delta′-niobium nitride; optB88-vdW (remark: doubtful: it includes the strain energy of another functional's geometry); energy difference ΔE with respect to the wurtzite phase: -366.5 meV per atom
NbTa2Ge3Si3 [C2, monoclinic], uniaxial ε_[100] = +1.5%, ε⊥ = 0; PBEsol; calculated energy band gap: 0.00 eV
AlInO3 [R3m, rhombohedral], under biaxial strain of -0.75% in the (10-10) plane; PBE; unit-cell edge length c: 18.01 Å; calculated density: 5.649 g cm⁻³; average nearest-neighbor distance ⟨dNN⟩: 1.949 Å; minimum first-shell distance around Al: 1.888 Å; distance from Al to its farthest first-shell neighbor: 1.899 Å; out-of-plane strain ε⊥ for the (10-10) orientation: 0.702 %
Ga3NPAs [P3m1]; SevenNet-l3i5 (machine-learned potential); bulk elastic modulus: 76 GPa
ordered CsCl0.5I0.5 [R-3m, rhombohedral]; r2SCAN (remark: doubtful); direction-averaged hole mass mh (harmonic mean): 2.086 m_0
ordered LiTa0.5Nb0.5O3 [R-3, rhombohedral], -3% [11-20] uniaxial strain; MACE-MPA-0 (machine-learned potential); cell volume per atom: 10.8 Å3/atom
diamond-cubic Ge [Fd-3m]; LAK; polycrystalline Poisson's ratio ν (Hill average): 0.172; empirical-model Hv: 7.985 GPa; longitudinal wave speed cL in a polycrystal: 5.187 km s⁻¹; polycrystalline shear wave velocity: 3.264 km s⁻¹; θD^el: 369.3 K [experiment: Poisson's ratio 0.207 (isotropic average of measured elastic constants), Knoop hardness 800 kgf/mm² (diamond, 298 K), longitudinal speed of sound 5.41 km/s, transverse speed of sound 3.1 km/s (293 K), Debye temperature 374 K]
K2TaNbO6 [P4/mmm]; PBEsol (remark: doubtful); conduction-band effective mass: 0.40 m_0